At the rSCAN level, zinc zirconate (ZnZrO₃) (Pm3̄m) (at 6 GPa) shows a calculated band gap of 0.00 eV. At the SCAN level, Pb₃HfSn₂O₉ (Cmmm) (keeping the Pb₃HfTi₂O₉ lattice) shows a calculated band gap of 3.07 eV. According to GW (G0W0 from PBE), LiPSe₂ (Cc) (under biaxial strain of +2.4% in the (100) plane) has a calculated band gap of 1.88 eV. According to PBE, ordered InP₀.₇₅As₀.₂₅ (Amm2) (+3% [100]/[001] shear strain) (remark: doubtful: the gap is so narrow that the bands may be crossed or inverted) has a calculated band gap of 0.08 eV. According to HSE06@PBE, ordered Sn₀.₀₆₂₅Ge₀.₀₆₂₅Si₀.₈₇₅ (P4̄2m) (uniaxially strained by +4.5% along [001], zero transverse strain) has a calculated band gap of 0.79 eV. According to PBEsol, a 2D form of CdPSe₃ (+2% in-plane biaxial strain) has a calculated band gap of 1.18 eV. At the PBEsol level, In₅GaAs₆ (Cm) (+1.5% [001]/[010] shear strain) shows a calculated band gap of 0.00 eV. According to GW (G0W0 from PBE), lonsdaleite silicon has a calculated band gap of 0.97 eV. Measurements on it find a band gap of 1.2 eV (4-layer polytype, optical transmission).